Simulation summary

compound & symmetry & case & functional & remark & result & experiment \\
\hline
Ba$_{4}$PbTi$_{5}$O$_{15}$ & P4/mmm & - & LDA+U & - & calculated minimum vertical band gap 2.296 eV & - \\
LaPd$_{5}$ & P6/mmm & +3% biaxial strain in the (0001) plane & PBEsol & - & N(E) within ~0.2 eV of E$_{F}$ 0.847 states/eV per atom & - \\
Ni3In2S2 & R-3m & +3% uniaxial strain along [0001] & PET-MAD-S 1.6 (machine-learned potential) & - & total energy per atom referenced to zero strain 5.204 meV atom⁻¹; longitudinal stress in uniaxial tension (+) or compression (−) 3.340 GPa & - \\
In$_{2}$PBr & Pmn2$_{1}$ & - & PBE+D3 & - & calculated band gap 0.25 eV & - \\
HfSnO$_{4}$ & P$\bar{4}$m2 & - & r²SCAN & - & conduction-band effective mass 0.31 m_e & - \\
BaSrTi2O6 & Pmm2 & at 3 GPa & PBE & - & calculated minimum vertical band gap 2.186 eV & BaSrTi2O6 (alloy, Pm-3m): smallest direct gap 3.96 eV (film, optical transmittance) \\
YScN$_{2}$ & Cm & - & PBEsol & - & enthalpy of formation -1.93 eV atom⁻¹ & - \\
ordered Na$_{0.25}$Li$_{0.75}$H & Pmmm & +1.5% biaxial strain in the (100) plane, other dimensions held & PBE & - & mean nearest-neighbour distance 2.071 Å; shortest bond length from Li to its first coordination sphere 2.011 Å; distance from Li to its farthest first-shell neighbor 2.216 Å & - \\
Pb$_{3}$Si$_{5}$ & Pmm2 & -2% biaxial strain in the (001) plane & PBEsol & doubtful & total energy per atom referenced to zero strain 4.587 meV atom⁻¹ & - \\
K$_{2}$AgAlCl$_{6}$ & Fm$\bar{3}$m & - & HSE06 & - & calculated band gap 3.70 eV & - \\
GaB$_{3}$N$_{3}$P & Pmm2 & - & r²SCAN+rVV10 & - & calculated band gap 1.65 eV & - \\
Al$_{4}$HfZrC$_{5}$ & R3m & - & PET-OMat-S (machine-learned potential) & - & c$_{44}$ 128.4 GPa; Hill-averaged Poisson ratio 0.215; longitudinal wave speed c$_{L}$ in a polycrystal 8.055 km/s; polycrystalline transverse sound velocity 4.855 km/s; θ$_{D}$ from elastic constants 697.7 K & - \\
InGaNAs & Pmm2 & - & PET-OMat-S (machine-learned potential) & - & enthalpy of formation -0.01 eV atom⁻¹ & - \\
MnSiN2 & Pna21 & spins alternating (001) planes & PBEsol & - & average volume per atom 10.5 Å³ per atom & MnSiN2 (Pna21): volume 10.89 Å³/atom (diffraction) \\
CuAu-I-type GaSb$_{0.5}$As$_{0.5}$ & - & +1% biaxial strain in the (001) plane, other dimensions held & PET-OMat-S (machine-learned potential) & without LO-TO splitting & highest optical phonon frequency at Γ 225 cm⁻¹ & - \\
ZnSiPAs & R3m & -1% biaxial strain in the (0001) plane & PBE & - & lattice strain Δd/d$_{0}$ of the (0001) planes 0.526 % & - \\